First-principles data

Within GGA-PBE, Hf3ZrO8 (I-42m) (remark: doubtful: it includes the strain energy of another functional's geometry) is found to have a ΔHf of -3.60 eV atom⁻¹. Within PBE+U, Cs4Mn2O5 (Cm) is found to have an average volume per atom of 30.8 Å³ per atom. Within GGA-PBE, CuGaBSe4 (I-4) is found to have a N(E) within ~0.2 eV of EF of 0.446 states/eV per atom. InGa2P3 (Cm) (+0.75% uniaxial strain along [100]) was studied in r²SCAN, where its harmonic average of the effective mass of holes over crystal directions equals 0.282 m0. Within GFN1-xTB (tight binding), cubic TiC (remark: without LO-TO splitting) is found to have a maximum zone-center phonon frequency (no LO-TO splitting) of 379 cm-1. BaSrNCl (R3m) (on the lattice of BaSrNBr) was studied in GGA-PBEsol (remark: without LO-TO splitting), where its maximum zone-center phonon frequency (no LO-TO splitting) equals 366 cm-1. HfTi3S8 (P-4m2) (on the lattice of HfZr3S8) was studied in GGA-PBE (remark: doubtful: the gap is so narrow that the bands may be inverted), where its harmonic average of the effective mass of holes over crystal directions equals 0.257 m0. Within MACE-MPA-0+D3(BJ) (machine-learned potential), Cd3Se2Te (P3m1) (+3% biaxial strain in the (0001) plane, other dimensions held) (remark: without LO-TO splitting) is found to have a maximum zone-center phonon frequency (no LO-TO splitting) of 174 cm-1. Within r²SCAN, cubic RbCdF3 (Pm-3m) is found to have an a of 4.415 Å, a calculated density of 4.917 g/cc and a nearest-neighbor distance averaged over all atoms of 2.391 Å. Measurements on it find a = 4.398 Å and a density of 4.971 g/cm³ (perovskite (cubic), 298 K, X-ray). MgS (P3m1) (-1% biaxial strain in the (0001) plane) was studied in PET-OMat-S+D3(BJ) (machine-learned potential), where its average volume per atom equals 22.0 Å³ per atom. Experiment gives unstrained MgS (Fm-3m) a volume of 17.61 Å³/atom (diffraction). Within PET-MAD-S 1.6 (machine-learned potential), PbB2CGe (Ima2) (at 9 GPa) is found to have an average volume per atom of 14.4 Å³ per atom. LiGa2 (P6/mmm) was studied in GGA-PBE, where its softest optical mode frequency at q = 0 (negative if unstable) equals 81.57 cm-1. Within rSCAN, Cu3SbS4 (I-43m) (on the lattice of Na3SbS4) (remark: doubtful: the gap is so narrow that the bands may be inverted) is found to have a harmonic average of the effective mass of holes over crystal directions of 4.659 m0. Within PBE+D3(BJ), GaB5N4P2 (Cm) is found to have an a of 14.63 Å, a lattice parameter b of 2.806 Å, a length of lattice vector c of 9.021 Å, a calculated density of 2.701 g/cc, a nearest-neighbor distance averaged over all atoms of 1.572 Å and a cell angle beta (conventional cell) of 126.7 degrees. Within PBEsol+D3(BJ), SrCuO2 (Cmcm) is found to have a N(E) within ~0.2 eV of EF of 0.177 states/eV per atom. Within PBEsol+D3, Ag2CuAl (C2/c) (remark: doubtful: it includes the strain energy of another functional's geometry) is found to have an energy relative to the Cm ordering with 100% unlike pairs of 2.790 meV atom⁻¹. Within MACE-MPA-0 (machine-learned potential), K2MgZrO4 (F-43m) (remark: without LO-TO splitting) is found to have a maximum zone-center phonon frequency (no LO-TO splitting) of 837 cm-1. Na3Sb (P63/mmc) (on the lattice of Na3As) was studied in SevenNet-l3i5 (machine-learned potential) (remark: without LO-TO splitting), where its maximum zone-center phonon frequency (no LO-TO splitting) equals 233 cm-1. BaSrZr2O6 (Amm2) (+1% uniaxial strain along [001]) was studied in rigid-ion Morse (force field) (remark: doubtful), where its average volume per atom equals 14.6 Å³ per atom. CdCoO2 (R-3m) (+1.2% biaxial strain in the (0001) plane) was studied in PET-OMat-S (machine-learned potential), where its strain energy equals 2.200 meV atom⁻¹ and its average in-plane normal stress (+ tensile, − compressive) equals 2.499 GPa. NaLiBa2As2 (P-62m) was studied in HSE06@PBE, where its calculated Eg^dir equals 1.403 eV. Re2PtGa (Pmmm) (on the lattice of Mn2PtGa) was studied in GGA-PBEsol, where its calculated energy band gap equals 0.00 eV. Ta2Pt2SSe7 (Pm) (+1.5% biaxial strain in the (001) plane) was studied in PBE+D3(BJ), where its average volume per atom equals 20.9 Å³ per atom. Within GGA-PBEsol, CdBa2Ca2Pd3O8 (P4/mmm) is found to have a calculated density of 6.030 g/cc, a nearest-neighbor distance averaged over all atoms of 2.154 Å, an a of 3.961 Å, a length of lattice vector c of 16.05 Å and a ⟨d⟩ from the Cd site to its 2 NNs of 1.978 Å. Within DFT-LDA, GeSi4C5 (I-4m2) (-2.4% uniaxial strain along [110]) is found to have an effective mass of electrons of 0.29 m0. Sn2SeO3 (R-3m) was studied in SevenNet-l3i5 (machine-learned potential), where its polycrystalline shear modulus in the Voigt-Reuss-Hill approximation equals 34.14 GPa, its E_VRH equals 87.54 GPa, its elastic constant C11 equals 103.9 GPa, its elastic constant C12 equals 35.24 GPa, its elastic constant C13 equals 48.10 GPa and its elastic constant C33 equals 143.5 GPa. Within PBE+D3(BJ), WZrS2Te2 (P-6m2) is found to have a ΔHf of -0.79 eV atom⁻¹. Within r²SCAN, TlFeSiO4 (P213) is found to have a net magnetization of 0.00 μ_B/atom. WTiO4 (Cmmm) was studied in GGA-PBE, where its N(E) within ~0.2 eV of EF equals 0.625 states/eV per atom. BaPbZr2O6 (Cm) (-0.75% biaxial strain in the (100) plane) was studied in GGA-PBEsol, where its average volume per atom equals 14.4 Å³ per atom. KRbVF6 (F-43m) was studied in GGA-PBEsol, where its net magnetization equals 0.11 μ_B/atom. Ba2ZrPbO6 (P4/mmm) was studied in vdW-DF-cx, where its calculated Eg^dir equals 1.428 eV.